## rhombohedral SrB$_{2}$PtO$_{6}$ (R$\bar{3}$, #148), indium incorporated on the boron sublattice, substituted fraction x = 1/8
hybrid DFT (HSE06) results
calculated maximum gap around the Fermi energy: 3.736 eV
calculated HOMO-LUMO gap: 3.736 eV

## RhPCl$_{2}$, tellurium incorporated on the phosphorus sublattice in a sheet, substituted fraction x = 1/9
MS1 results
calculated maximum gap around the Fermi energy: 1.198 eV
calculated HOMO-LUMO gap: 0.424 eV

## K2SrSnCl6 (R3), neutral Li interstitial, 30-atom cell
DD-r2SCANH results
remark: doubtful
calculated maximum gap around the Fermi energy: 3.379 eV

## monoclinic NaH$_{2}$S$_{2}$O$_{4}$ (C2, #5), arsenic incorporated on the sulfur sublattice (2-fold site), substituted fraction x = 1/8
hybrid DFT (HSE06) results
calculated maximum gap around the Fermi energy: 2.282 eV
calculated HOMO-LUMO gap: 2.269 eV
M$_{tot}$ per cell: 1 μ_B
maximum atom-resolved spin moment: 0.378 μ_B

## orthorhombic yttrium scandium aluminum nitride YSc$_{4}$AlN$_{6}$ (Pmm2, #25), neutral nitrogen monovacancy (site 2 of 6), supercell of 48 atoms
r2SCAN+D3(BJ) results
calculated maximum gap around the Fermi energy: 0.753 eV
calculated HOMO-LUMO gap: 0.000 eV

## W2SSeTe2 (P3m1), neutral S vacancy, 24-atom cell
hybrid DFT (HSE06) results
calculated maximum gap around the Fermi energy: 0.300 eV
calculated HOMO-LUMO gap: 0.300 eV

## tetragonal Bi$_{2}$O$_{2}$Se (I4/mmm, #139), sulfur incorporated on the selenium sublattice, substituted fraction x = 1/5
mBJ results
calculated maximum gap around the Fermi energy: 1.269 eV
calculated HOMO-LUMO gap: 1.269 eV

## weberite-type Na$_{2}$NiCrF$_{7}$, neutral fluorine monovacancy (next to 1 Cr), supercell of 44 atoms
DD-RSH-CAM results
remark: not the ground state
calculated maximum gap around the Fermi energy: 6.630 eV
calculated HOMO-LUMO gap: 6.630 eV
M$_{tot}$ per cell: 21 μ_B
maximum atom-resolved spin moment: 3.313 μ_B

## Ga3Al2PAs4 (P1), Te substituting for As (site 4 of 4), 1 in 12
hybrid DFT (HSE06) results
calculated maximum gap around the Fermi energy: 1.910 eV
calculated HOMO-LUMO gap: 0.000 eV

## Y6MoO12 (R-3), La substituting for Y, 1 in 12
DFT (r2SCAN) results
calculated maximum gap around the Fermi energy: 2.545 eV
calculated HOMO-LUMO gap: 2.545 eV

## KScTl2I6 (R3)
hybrid DFT (HSE06) results
calculated maximum gap around the Fermi energy: 3.383 eV
calculated HOMO-LUMO gap: 3.383 eV

## MgHgZn4Te6 (Cm), neutral Cu interstitial, 36-atom cell
hybrid DFT (HSE06) results
calculated maximum gap around the Fermi energy: 1.452 eV
calculated HOMO-LUMO gap: 0.000 eV

## 2H beta-CuCNS, tellurium incorporated on the sulfur sublattice, substituted fraction x = 1/8
DFT (LDA) results
calculated maximum gap around the Fermi energy: 1.833 eV
calculated HOMO-LUMO gap: 1.833 eV
expt.: undoped CuCNS (P63mc): band gap 3.6 eV

## natrochalcite-type NaH$_{3}$Co$_{2}$Mo$_{2}$O$_{10}$
HSEsol results
calculated maximum gap around the Fermi energy: 3.885 eV
calculated HOMO-LUMO gap: 3.885 eV
maximum atom-resolved spin moment: 2.704 μ_B

## CaHSBr (P63mc), Cl substituting for Br, 1 in 18
DFT (LDA) results
calculated maximum gap around the Fermi energy: 4.072 eV
calculated HOMO-LUMO gap: 4.072 eV

## ZrPtSSe$_{3}$, yttrium incorporated on the zirconium sublattice in a sheet, substituted fraction x = 1/6
hybrid DFT (HSE06) results
calculated maximum gap around the Fermi energy: 1.199 eV
calculated HOMO-LUMO gap: 0.000 eV